Computed values

At the DFT-r2SCAN level, MgO$_4$W [C2] shows a V/N of 12.7 Å³ per atom. Experimentally, MgO4W (P2/c) has a volume of 10.98 Å³/atom (diffraction).
At the r2SCAN+rVV10 level, Cs2RbKI4 [R-3m] shows a calculated density of 3.66 g/cm³, an energy relative to competing phases of 25 meV/atom and an E$_{coh}$ per atom of 2.87 eV atom⁻¹.
According to r2SCAN+rVV10, Hf4NiP2Te2 [P-3m1] has a heat of formation of -0.98 eV atom⁻¹.
At the r2SCAN+rVV10 level, LuS$_2$Tl [P$\bar{3}$m1] shows a bulk modulus of 55 GPa.
At the DFT-PBEsol level, AuSiSr [P$\bar{6}$m2] shows a resistivity ρ at 300 K of 23.9 μΩ cm.
At the DFT-r2SCAN level, O$_4$PtRu [Cmmm] shows a calculated density of 9.30 g/cm³, an energy relative to competing phases of 7 meV/atom, an E$_{coh}$ per atom of 4.81 eV atom⁻¹ and a N(E$_F$) of 0.06 per eV per atom.
According to DFT-PBEsol, CaMgPb$_2$ [P4/mmm] has a V/N of 26.7 Å³ per atom.
At the DFT-r2SCAN level, BiCdO2Cl [P21/m] shows a heat of formation of -1.38 eV atom⁻¹.